Simulation summary

## trigonal VW₃S₄Se₄ (space group #156), in the TaW₃S₄Se₄ lattice
PBE results
net magnetic moment: 0.06 μB/atom

## tetragonal Ca₂ZrTiO₆ (space group #99)
PBE results
lowest optical phonon at the zone centre (negative if imaginary): 105.7 cm⁻¹
mean electronic relative permittivity: 4.415
long-wavelength refractive index (mean over directions): 2.101
birefringence (extraordinary less ordinary index): -0.096

## B2 ScRu (space group #221), biaxially strained by +1% in the (111) plane
PBE results
density of states within about 0.2 eV of the Fermi level: 0.948 states/eV per atom
mean Fermi velocity: 5.068 10⁵ m/s
energy relative to the unstrained cell: 2.019 meV/atom
mean in-plane stress, positive in tension: 1.922 GPa

## monoclinic ScGa₂AlO₆ (space group #8), biaxially strained by -0.75% in the (100) plane
PBE results
volume: 10.7 Å³/atom

## tetragonal KScZr₂O₆ (space group #121)
PBEsol results
formation energy: -3.13 eV/atom

## rhombohedral InGa₂Al₂P₅ (space group #160), biaxially strained by +1.5% in the (112̄0) plane
PBE results
mean electron effective mass: 0.11 m_e

## Ca2CoSi2O7 (space group P-421m), spins ferromagnetic
LDA results
largest spin moment on one atom: 2.500 μB
observed: Ca2CoSi2O7 (melilite (averaged tetragonal structure), P-421m): ordered moment 3.1 μB (single crystal, for Co, 2 K, single-crystal neutron diffraction)

## monoclinic Ta₂I (space group #12)
PW91 results
volume: 21.9 Å³/atom

## orthorhombic KNbO₃
PBEsol results
formation energy: -2.61 eV/atom
observed: formation enthalpy -1336 kJ/mol (orthorhombic perovskite, powder, 298 K, oxide melt solution calorimetry with thermochemical cycle)

## CuPt-ordered GaAlAs₂, at 0.5 gigapascals
HSE06@PBE results
calculated smallest direct gap: 1.430 eV

## 2H-WSe₂ (space group #194), +2% strain applied along the [11̄00] axis
PBE+D3(BJ) results
lattice constant a: 3.327 Å
lattice constant c: 12.75 Å
density: 9.396 g/cm³
mean distance to the nearest neighbour: 2.536 Å
shortest distance from Se to its first shell of neighbours: 2.536 Å
longest distance from Se to its first shell of neighbours: 2.551 Å
observed: unstrained WSe2 (2H, P63/mmc): a = 3.286 Å; unstrained WSe2 (P63/mmc): density 9.32 g/cm³

## Ti3VO8 (space group Cm), -1% biaxial strain in the (001) plane
MACE-MPA-0+D3(BJ) (machine-learned potential) results
energy relative to the unstrained cell: 2.076 meV/atom
mean in-plane stress, positive in tension: -2.776 GPa

## hexagonal TiSiC₂ (space group #186)
HSE06 results
calculated band gap: 2.01 eV

## orthorhombic TiGeSi (space group #22), +3% strain applied along the [001] axis
PBE results
calculated band gap: 0.00 eV

## cubic Rh (space group #225)
revTPSS results
volume: 13.7 Å³/atom
observed: volume 13.75 Å³/atom (diffraction)

## tetragonal MgSnO₂ (space group #123)
PBEsol results
volume: 13.4 Å³/atom

## alpha-quartz GeO₂, +1.5% strain applied along the [11̄00] axis
PBEsol results
mean electron effective mass: 0.40 m_e

## Tm2Ni7AsP3 (space group Pmn21)
PBE results
volume: 13.5 Å³/atom

## zincblende BAs
r2SCAN results
mean electron effective mass: 0.29 m_e

## cubic MgZnSc₄O₈ (space group #216)
PBEsol results
hole mass (harmonic mean over directions): 1.073 m_e

## TaRuCoAl (space group P4mm)
MACE-MPA-0 (machine-learned potential) results
shear modulus (Hill average): 96.38 GPa
Young's modulus (Hill average): 252.7 GPa
elastic constant C11: 348.1 GPa
elastic constant C12: 175.5 GPa
elastic constant C13: 156.1 GPa
elastic constant C33: 334.0 GPa

## Mg2SbBr (space group R-3m)
r2SCAN results
volume: 26.7 Å³/atom

## monoclinic Zn₂As₂O₇ (space group #12), in the Zn₂V₂O₇ lattice
LDA results
remark: doubtful: it relaxed to a cell whose proportions differ from the given one's by over 8%
calculated smallest direct gap: 2.282 eV

## Ni2SiGe (space group Pmc21), -2.25% uniaxial strain along [010]
PBEsol results
calculated band gap: 0.00 eV

## TaNbO5 (space group Pmn21)
PBEsol results
lattice constant a: 3.834 Å
lattice constant b: 3.901 Å
lattice constant c: 12.96 Å
density: 6.066 g/cm³
mean distance to the nearest neighbour: 1.885 Å

## tetragonal Li₂LuInO₄ (space group #119)
r2SCAN results
lowest optical phonon at the zone centre (negative if imaginary): 83.99 cm⁻¹

## orthorhombic AlB₃N₄ (space group #44), at 4.5 gigapascals
HSE06@PBE results
calculated band gap: 4.64 eV

## tetragonal BaPbNb₂O₆ (space group #123), at 10 gigapascals
LDA results
calculated band gap: 0.00 eV

## tetragonal Ga₄AlP₅ (space group #119)
MACE-MPA-0+D3(BJ) (machine-learned potential) results
formation energy: -0.45 eV/atom

## orthorhombic Ti₄Si₃Ge (space group #69), +2.4% strain applied along the [001] axis
LDA results
calculated band gap: 0.00 eV

## GaAl2BAs4 (space group Pm)
r2SCAN results
mean electron effective mass: 0.20 m_e

## orthorhombic KNa₄MnO₄ (space group #31)
PBE+U results
volume: 15.2 Å³/atom